Calculated properties

Cu$_{2}$Au$_{7}$ (P$\bar{3}$1m) | DFT-HSE06 | calculated E$_{g}$ 0.00 eV
Ti6TaMoGe4 (No. 12) | DFT-HSE06 | calculated E$_{g}$ 0.00 eV
HfAuAl (P6$_{3}$/mmc), on the lattice of NbAuAl | HSE12 | calculated E$_{g}$ 0.00 eV
Be4Te3Se (Amm2) | DFT-HSE06 | calculated E$_{g}$ 2.53 eV
Sc3AsS2 (C2/m) | DFT-HSE06 | calculated E$_{g}$ 0.00 eV
Nb$_{2}$IrCu (P4/mmm) | DFT-HSE06 | calculated E$_{g}$ 0.00 eV
LiCuAl2S4 (I-4) | evGW@r2SCAN | calculated E$_{g}$ 3.96 eV
CsI$_{2}$ (C2/m), +2% biaxial strain in the (100) plane, other dimensions held | DD-r2SCANH | calculated E$_{g}$ 3.33 eV
Mo$_{2}$Ru$_{4}$AgAl (R$\bar{3}$m), -3.6% uniaxial strain along [0001] | LAK | calculated E$_{g}$ 0.00 eV
FrRb3TeSe (I212121) | r2SCAN+rVV10 | calculated E$_{g}$ 1.82 eV
TaNb$_{2}$N (C2/m) | DFT-HSE06 | calculated E$_{g}$ 0.00 eV
LaInO (P4/nmm) | DFT-HSE06 | calculated E$_{g}$ 0.00 eV
SnSi$_{4}$Ge$_{5}$ (Imm2) | DFT-HSE06 | calculated E$_{g}$ 0.76 eV
Ti$_{3}$Nb$_{3}$Al$_{2}$C$_{4}$ (P3m1) | DFT-r2SCAN | calculated E$_{g}$ 0.00 eV
fluorite-type lanthanum dihydride (Fm$\bar{3}$m) | HISS | calculated E$_{g}$ 0.00 eV [experiment: band gap 0 eV (a metal, no gap)]
SnGe$_{4}$C (P3m1) | HSE12 | calculated E$_{g}$ 0.00 eV
BaLaNi2P2 (P-3m1), on the lattice of BaLaNi2As2 | DFT (LDA) | calculated E$_{g}$ 0.00 eV
CsInBr$_{2}$ (R$\bar{3}$m), +1.5% biaxial strain in the (0001) plane | B1WC | calculated E$_{g}$ 3.29 eV
Ag$_{3}$Al$_{5}$ (Pmm2) | DFT-PBEsol | calculated E$_{g}$ 0.00 eV
BaRhAl4Si2 (P4/mmm) | rev-vdW-DF2 | calculated E$_{g}$ 0.00 eV
In$_{2}$Al$_{2}$NSb$_{3}$ (P3m1) | AM05 | calculated E$_{g}$ 0.00 eV
ScGe$_{2}$GaSeS$_{4}$ (Cm), on the lattice of ScGe2SbSeS4 | DFT-r2SCAN (remark: doubtful: this method may have relaxed the cell to another structure than the given one) | calculated E$_{g}$ 0.38 eV
Zr$_{2}$TiVAs$_{2}$ (Immm) | DFT-PBEsol | calculated E$_{g}$ 0.00 eV
K$_{2}$PtSe$_{2}$ (Cmc2$_{1}$), on the lattice of K2PtS2 | DFT-r2SCAN | calculated E$_{g}$ 1.42 eV